First-principles data

Formula & Symmetry & System & Functional & Remark & Result & lab value \\
\hline
ZnAuSc & Cmcm & - & AM05 & doubtful: it includes the strain energy of another functional's geometry & E$_f$ -0.6 eV atom⁻¹ & - \\
CdInAlO4 & Imma & - & MACE-MPA-0 (machine-learned potential) & without LO-TO splitting & highest-frequency Γ mode without LO–TO splitting 628 1/cm & - \\
TiCu & P4/mmm & - & SevenNet-0 (machine-learned potential) & - & relative energy E$_{rel}$ (reference: C2/m structure) -13.61 meV per atom & - \\
Ge$_2$VSbTe$_5$ & P3m1 & - & rev-vdW-DF2 & - & E$_f$ -0.1 eV atom⁻¹ & - \\
MgGePBi & R3m & under uniaxial strain of +0.8% in the [1$\bar{1}$00] direction & GGA-PBE & doubtful: the k-mesh, or the interpolation on it, may be too coarse & longitudinal stress in uniaxial tension (+) or compression (−) 0.637 GPa & - \\
Ag$_3$Ti & Pm$\bar{3}$m & - & SevenNet-0 (machine-learned potential) & - & arithmetic mean of the Voigt and Reuss shear moduli 21.31 GPa; E$_{VRH}$ 59.30 GPa; second-order elastic constant C$_{11}$ 109.3 GPa; second-order elastic constant C$_{12}$ 81.86 GPa; second-order elastic constant C$_{44}$ 28.60 GPa; isotropic Poisson ratio (VRH) 0.391 & - \\
Sr2RhO4 & I4/mmm & at 15 GPa & LDA & - & density of states within about 0.2 eV of the Fermi energy 0.560 states/eV per atom; largest single-site spin moment (m$_{max}$) 0.000 Bohr magnetons & - \\
Al$_2$PSb & P$\bar{4}$m2 & applied [110]–[001] shear of +3.6% & GGA-PBEsol & - & mean nearest-neighbour (NN) spacing 2.463 Å; distance from phosphorus to the closest atom in its first coordination shell 2.415 Å; maximum first-shell bond length around phosphorus 2.435 Å & - \\
HfSiN$_2$O & P2$_1$ & in the GeSiN$_2$O lattice & GGA-PBE & - & m$_h$* (harmonic average over directions) 1.510 m_e & - \\
1T-NiTe$_2$ & - & - & r2SCAN+rVV10 & - & cell volume per atom 23 A^3/atom & volume = 22.94 Å³/atom (diffraction) \\
K$_3$Rb$_2$Cl$_5$ & C2/m & -1.2% (010) biaxial strain & optB88-vdW & - & computed minimum vertical band gap 5.313 eV & - \\
Nb$_3$CN$_2$ & P$\bar{3}$m1 & - & PET-MAD-S 1.6 (machine-learned potential) & - & arithmetic mean of the Voigt and Reuss shear moduli 85.76 GPa; E$_{VRH}$ 230.2 GPa; second-order elastic constant C$_{11}$ 355.1 GPa; second-order elastic constant C$_{12}$ 161.4 GPa; second-order elastic constant C$_{13}$ 210.7 GPa; second-order elastic constant C$_{33}$ 313.1 GPa & - \\